DFT (r2SCAN) gives Sb_{Te} (site 3 of 6) in Mg2BeCd3Te6 in P3m1 (16.7% Sb) (remark: doubtful) a calculated widest gap near the Fermi level of 0.603 eV.
hybrid DFT (HSE06) gives a neutral F vacancy in Li2TiF6 in P-31m (27-atom cell) a calculated widest gap near the Fermi level of 5.440 eV, a calculated gap between filled and empty levels of 0.481 eV, a net spin moment of the cell of 1 μB and a largest spin moment on one atom of 0.720 μB.
DFT (LDA) predicts that neutral Cl_{i} in Na2CdSnCl6 in R3 (40-atom cell) has a calculated widest gap near the Fermi level of 2.373 eV and a calculated gap between filled and empty levels of 0.000 eV.
B3LYP predicts that S_{Te} (3-fold site) in Sb4Te3 in R-3m (8.33% S) (remark: doubtful) has a calculated widest gap near the Fermi level of 0.612 eV and a calculated gap between filled and empty levels of 0.612 eV.
optB86b-vdW predicts that Ir substituting for Ge in Ge2As2Te5 in P-3m1 (1 in 8) has a calculated widest gap near the Fermi level of 0.202 eV and a calculated gap between filled and empty levels of 0.000 eV.
DFT (r2SCAN) predicts that B_{C} in manganese(II) carbonate (MnCO3) in P2/c (1 in 6) (remark: not the ground state) has a calculated widest gap near the Fermi level of 2.495 eV and a calculated gap between filled and empty levels of 0.000 eV.
hybrid DFT (HSE06) gives neutral Ga_{P} (next to 2 Ga and 2 In) in In4GaP2As3 in P1 (30-atom cell) a calculated widest gap near the Fermi level of 0.407 eV and a calculated gap between filled and empty levels of 0.000 eV.
rSCAN gives Pb_{Sn} (next to 6 S) in Hf2Sn2S7Se in P3m1 (1 in 6) a calculated widest gap near the Fermi level of 0.681 eV and a calculated gap between filled and empty levels of 0.681 eV.
DFT-PBEsol predicts that KAg2FeV2O8 in P-3 (remark: not the ground state) has a calculated widest gap near the Fermi level of 0.752 eV and a calculated gap between filled and empty levels of 0.752 eV.
hybrid DFT (HSE06) gives Ru_{In} in wurtzite indium(III) phosphide (1 in 24) a calculated widest gap near the Fermi level of 1.204 eV and a calculated gap between filled and empty levels of 0.000 eV. Experiment gives InP (P63mc) a band gap of 1.42 eV (nanostructure, 300 K, photoluminescence).
HISS predicts that Sn2Pb19S15Se6 in P1 (close pair) has a calculated widest gap near the Fermi level of 0.656 eV and a calculated gap between filled and empty levels of 0.656 eV.
RS-DDH predicts that N_{O} (site 2 of 3) in nickel orthovanadate (Ni3V2O8) in Cmce (1 in 16) has a calculated widest gap near the Fermi level of 0.990 eV, a calculated gap between filled and empty levels of 0.980 eV, a net spin moment of the cell of 11 μB and a largest spin moment on one atom of 1.659 μB. In experiments on undoped Ni3V2O8 (Kagome staircase, commensurate antiferromagnetic state, Cmce), the band gap is 2.35 eV (single crystal, 1.6 K, optical absorption).
hybrid DFT (HSE06) predicts that Ga_{Zn} in stannite copper zinc silicon selenide (1 in 4) has a calculated widest gap near the Fermi level of 0.835 eV and a calculated gap between filled and empty levels of 0.000 eV. Experimentally, undoped Cu2ZnSiSe4 (wurtz-stannite, Pmn21) has a band gap of 2.2 eV (indirect, E parallel to c, extrapolated to 0 K).
hybrid DFT (HSE06) predicts that Pd_{Zn} in wurtz-stannite copper zinc silicon sulfide (1 in 4) has a calculated widest gap near the Fermi level of 1.790 eV and a calculated gap between filled and empty levels of 0.568 eV. When undoped Cu2ZnSiS4 (orthorhombic wurtz-stannite, Pmn21) is measured, the optical gap is 3.25 eV (optical band edge).
DFT (r2SCAN) gives Sn3PtS6Te2 in Cm a calculated widest gap near the Fermi level of 0.292 eV and a calculated gap between filled and empty levels of 0.292 eV.
DFT (r2SCAN) gives neutral V_{Mn} in Rb2MnCl5Br in I4mm (36-atom cell) a calculated widest gap near the Fermi level of 0.533 eV and a calculated gap between filled and empty levels of 0.533 eV.